DFT results

Y2SiSe (P4/mmm) | DFT (PBEsol) | cell volume per atom: 23 Å3/atom
Ta2RuCN2 (Pm) | MS-PBEl | cell volume per atom: 11 Å3/atom
Au4MnTi (C2/m) | r2SCAN meta-GGA | cell volume per atom: 17 Å3/atom
AlB3P2As2 (P3m1) | DFT-LDA | cell volume per atom: 14 Å3/atom
ordered LaTa0.5Nb0.5Se4 (C2) | PET-OMAD-S (machine-learned potential) | cell volume per atom: 26 Å3/atom
GaAuLaMg (F-43m) | DFT (PBEsol) | cell volume per atom: 22 Å3/atom
AlRbBr5Cl (P1) | vdW-DF3-opt1 | cell volume per atom: 34 Å3/atom
AlCo5 (Cmmm) | DFT (PBEsol) | cell volume per atom: 11 Å3/atom
Mn3V6Ti2Hf (Immm), -3.6% biaxial strain in the (001) plane | PET-OMat-S (machine-learned potential) | cell volume per atom: 13 Å3/atom
TiTaC2 (Pmmn) | r2SCAN+SOC | cell volume per atom: 11 Å3/atom
PdAl (P213) | HSE06 hybrid DFT | cell volume per atom: 14 Å3/atom
Al2Sc2InYN6 (Cm) | r2SCAN+SOC | cell volume per atom: 11 Å3/atom
TaSnZrSe4Te2 (Cm) | r2SCAN meta-GGA | cell volume per atom: 29 Å3/atom
TaLi3Te4 (P-43m) | PET-OMat-S (machine-learned potential) | cell volume per atom: 37 Å3/atom
Mo2Si (P-31m) | TM | cell volume per atom: 17 Å3/atom
ordered Mg0.375Zn0.625S0.625Te0.375 (P3m1) | r2SCAN meta-GGA | cell volume per atom: 24 Å3/atom
AgNiC4N4 (Cmcm) | rVV10 | cell volume per atom: 17 Å3/atom
YLaLiNaTe4 (P2/m) | DFT-LDA | cell volume per atom: 29 Å3/atom
ordered Al0.75In0.25As (P-43m), at 3 GPa | DFT (PBEsol) | cell volume per atom: 23 Å3/atom
AlCuCa (P4/nmm) | DFT-LDA | cell volume per atom: 19 Å3/atom
HfZrCTe (P-6m2) | PET-OMAD-S (machine-learned potential) | cell volume per atom: 17 Å3/atom
BaMn2Sb2 (Fmmm) | DFT (PBEsol) | cell volume per atom: 25 Å3/atom
GaIrZr4 (I422) | r2SCAN+SOC | cell volume per atom: 20 Å3/atom
Cl (P2_1/c), at 3 GPa | rVV10 | cell volume per atom: 23 Å3/atom; vs observed: Cl (Cmce) at ambient pressure: volume = 27.53 Å³/atom (22 K, diffraction)
Nowotny–Juza ZnLiAs, at 6 GPa | PET-OMat-S (machine-learned potential) | cell volume per atom: 16 Å3/atom
LiRbGeF6 (P312) | DFT (PBEsol) | cell volume per atom: 16 Å3/atom
RhRbTe2 (R-3m) | r2SCAN meta-GGA | cell volume per atom: 30 Å3/atom
V4WSc (F-43m) | r2SCAN meta-GGA | cell volume per atom: 15 Å3/atom
HfSiC2 (P63mc) | r2SCAN meta-GGA | cell volume per atom: 13 Å3/atom
CaClI (C2/m), at 1.5 GPa | PBEsol+D3 | cell volume per atom: 30 Å3/atom
cubic ZrCaF6 | vdW-DF-cx | cell volume per atom: 20 Å3/atom
ZnPd3O6 (Cmmm) | PET-OMat-S (machine-learned potential) | cell volume per atom: 11 Å3/atom